Calculated properties

Experiment gives CsSbS2 (P21/c) a volume of 32.64 Å³/atom (diffraction). Within MACE-MPA-0 (machine-learned potential), CsSbS2 [R3m, #160] is found to have an atomic volume of 30.3 Å^3/atom.
Within DFT-HSE06, ordered Al0.6Ga0.4P0.2As0.8 [Imm2, #44] (under 1 GPa pressure) (remark: without LO-TO splitting) is found to have a highest phonon wavenumber at q = 0 (without LO–TO splitting) of 434 cm-1.
As measured, unstrained Fe3Pt (Pm-3m) has a volume of 12.97 Å³/atom (diffraction). Within DFT-PBEsol, L12-ordered Fe3Pt ((111)-plane biaxial strain: +1.5%) is found to have an atomic volume of 12.6 Å^3/atom.
Zr2AgCd [P4/mmm] was studied in DFT-PBEsol, where its lowest optical phonon frequency at Γ (imaginary shown as negative) equals 93.38 cm-1.
YCd2AsO6 [R3, #146] (at the lattice parameters of YCd2SbO6) was studied in DFT-PBEsol, where its static dielectric constant equals 24.1.
Within DFT-r2SCAN, Mg2CdPt3Zn2 [Immm] is found to have an electronic density of states near the Fermi level (within about 0.2 eV) of 0.253 states/eV per atom.
Experiment gives BaS3 (P-421m) an optical gap of 2.6 eV (give or take 0.1, at room temperature, from a Tauc plot of transmittance, on a polycrystalline film). Within DFT-HSE06, barium trisulfide (BaS3) [Aea2, #41] (+1.2% axial strain in the [010] direction) is found to have a computed smallest direct gap of 2.195 eV.
Sc4C2SbP [P-6m2, #187] was studied in PET-OMat-S (machine-learned potential), where its bulk modulus B equals 101 GPa.
Within rev-vdW-DF2, RuO4 [C2/c] (at 6 GPa) is found to have an atomic volume of 12.4 Å^3/atom.
Within DFT-HSE06, Rh5Pb3 [Cmmm, #65] is found to have an electronic density of states near the Fermi level (within about 0.2 eV) of 0.424 states/eV per atom.
Within DFT-PBEsol, Tl2SnCd2Te4 [C2/m, #12] is found to have a bulk modulus B of 26 GPa.
Within DFT-HSE06, TiMo [I4/mmm, #139] (at the lattice parameters of TiNb) is found to have an electronic density of states near the Fermi level (within about 0.2 eV) of 1.022 states/eV per atom.
Within DFT-r2SCAN, Ti2Ta4CN5 [P3m1, #156] is found to have a computed energy gap of 0.00 eV.
Within HSE06@PBE, NaTaN2 [R-3m] (at 5 GPa) is found to have a computed energy gap of 2.29 eV.
Zr6AgIn [Pm-3] was studied in DFT (LDA), where its enthalpy of formation equals -0.21 eV atom⁻¹.
Within DFT-r2SCAN, HfZrMoCo [P4mm, #99] (remark: without LO-TO splitting) is found to have a highest phonon wavenumber at q = 0 (without LO–TO splitting) of 215 cm-1.
KTlPb2Cl6 [R3, #146] was studied in DFT-HSE06, where its enthalpy of formation equals -1.39 eV atom⁻¹.
Within DFT-HSE06, ordered Mg0.25Cd0.25Hg0.5Te [Cm, #8] is found to have a computed smallest direct gap of 0.802 eV.
Within DFT (LDA), CuGe2Sb3 [Cm, #8] is found to have an electronic density of states near the Fermi level (within about 0.4 eV) of 0.204 states/eV per atom.
Within DFT-HSE06, ordered Sn1.5Ge1.5Pb [R3m, #160] is found to have an enthalpy of formation of 0.15 eV atom⁻¹.
LiTaO2 [P63/mmc, #194] was studied in PET-OMAD-S (machine-learned potential) (remark: without LO-TO splitting), where its highest phonon wavenumber at q = 0 (without LO–TO splitting) equals 677 cm-1.
CB4Cl6O [R3m, #160] was studied in DFT (LDA), where its lowest optical phonon frequency at Γ (imaginary shown as negative) equals 35.35 cm-1.
TiSnTaS6 [P3m1, #156] was studied in HSE06+D3(BJ), where its enthalpy of formation equals -1.12 eV atom⁻¹.
Within DFT-PBEsol, Ba3Sc4O9 [R-3] is found to have an atomic volume of 14.1 Å^3/atom.